Computed values

We ran r²SCAN on Rb$_2$CuAuI$_6$ (I4/mmm) and found that its cell volume per atom is 40.1 Å³/atom.
When TaVIr$_6$ (P$\bar{6}$m2) is calculated with r²SCAN, the cell volume per atom is 14.4 Å³/atom.
We ran SevenNet-l3i5 (machine-learned potential) on DyZnAl (P$\bar{6}$2m) and found that its cell volume per atom is 20.3 Å³/atom.
We ran PBEsol on Sr2RuSnO6 (P4/mmm) and found that its cell volume per atom is 12.7 Å³/atom.
We ran HSE12 on Cu7Al (I4/mmm) and found that its cell volume per atom is 12.2 Å³/atom.
When PuIn$_3$ (Pm$\bar{3}$m) is calculated with r²SCAN, the cell volume per atom is 24.8 Å³/atom.
When Zr$_3$Sc$_3$Rh$_4$In$_6$ (Amm2) (at 16 GPa) is calculated with r²SCAN, the cell volume per atom is 17.8 Å³/atom.
When Sc$_4$IrAg$_2$Zn (R$\bar{3}$m) (at 8 GPa) is calculated with r²SCAN, the cell volume per atom is 17.4 Å³/atom.
We ran HSE06 on Sr$_2$Pt$_3$LiSb$_4$ (P$\bar{4}$m2) and found that its cell volume per atom is 23.4 Å³/atom.
When CI$_5$NS$_2$ (P$\bar{1}$) is calculated with r²SCAN+D3(BJ), the cell volume per atom is 37.0 Å³/atom.
We ran r²SCAN on NiAs-type beryllium selenide and found that its cell volume per atom is 14.8 Å³/atom.
We ran r²SCAN on Ta$_2$MoO$_8$ (Cmm2) (at 15 GPa) and found that its cell volume per atom is 13.0 Å³/atom.
We ran PBEsol on AuAsSe (P2$_1$/m) and found that its cell volume per atom is 20.0 Å³/atom.
We ran r²SCAN+D3(BJ) on Bi$_2$Sb$_2$Se$_3$Te$_3$ (R$\bar{3}$m) (R-3m order with 20% unlike pairs) and found that its cell volume per atom is 30.8 Å³/atom.
We ran r²SCAN on Li3CuF6 (R3) and found that its cell volume per atom is 9.4 Å³/atom.
We ran HSE06 on Cu3NbSe4 (I-42m) and found that its cell volume per atom is 22.2 Å³/atom.
When CdHfF$_6$ (P4/mmm) (-0.75% biaxial strain in the (001) plane) is calculated with SevenNet-0+D3(BJ) (machine-learned potential), the cell volume per atom is 20.6 Å³/atom.
We ran r²SCAN on Mg$_4$ZnCdO$_6$ (C2) (-1% uniaxial strain along [010]) and found that its cell volume per atom is 10.0 Å³/atom.
We ran PBEsol on Au$_3$Ge (Pm$\bar{3}$m) and found that its cell volume per atom is 17.3 Å³/atom.
We ran SCAN+rVV10 on BeHgS₅Zn₃ (Imm2) and found that its cell volume per atom is 19.3 Å³/atom.
When Mg$_3$BN$_3$ (magnesium boronitride) (P4/mmm) (+0.75% biaxial strain in the (100) plane) is calculated with HSE06, the cell volume per atom is 10.8 Å³/atom. When unstrained Mg3BN3 (P63/mmc) is measured, the volume is 12.46 Å³/atom (diffraction).
We ran r²SCAN+D3(BJ) on Ta$_2$Mo$_2$S$_7$Te (P3m1) and found that its cell volume per atom is 19.5 Å³/atom.
When PtI2Br (C2/c) (-2% biaxial strain in the (001) plane) is calculated with MACE-MPA-0 (machine-learned potential), the cell volume per atom is 34.2 Å³/atom.
When Hf3NbO8 (P-4m2) (-0.75% biaxial strain in the (001) plane) is calculated with r²SCAN, the cell volume per atom is 10.7 Å³/atom.
We ran rev-vdW-DF2 on FeSCl$_7$ (P1) and found that its cell volume per atom is 25.6 Å³/atom.
We ran SevenNet-l3i5 (machine-learned potential) on B2Al4As5P (P3m1) and found that its cell volume per atom is 20.0 Å³/atom.
When Sn$_2$Cd$_6$S$_7$Se (P3m1) is calculated with r²SCAN, the cell volume per atom is 27.8 Å³/atom.
When VCl$_3$ (vanadium trichloride) (C2/m) is calculated with r²SCAN+D3(BJ), the cell volume per atom is 22.6 Å³/atom. Measurements on VCl3 (R-3) find a volume of 22.62 Å³/atom (diffraction).
When La$_3$Pd$_4$Hg$_4$ (Immm) is calculated with HSE06, the cell volume per atom is 23.4 Å³/atom.
We ran MACE-MPA-0 (machine-learned potential) on RbAlHf$_2$O$_6$ (P4/mmm) and found that its cell volume per atom is 14.6 Å³/atom.
We ran PET-OMat-S (machine-learned potential) on orthorhombic Bi2Se3 (Pnma) and found that its cell volume per atom is 30.3 Å³/atom. In the lab, it shows a volume of 28.11 Å³/atom (diffraction).
When Al4GaP5 (I-4) is calculated with r²SCAN, the cell volume per atom is 20.4 Å³/atom.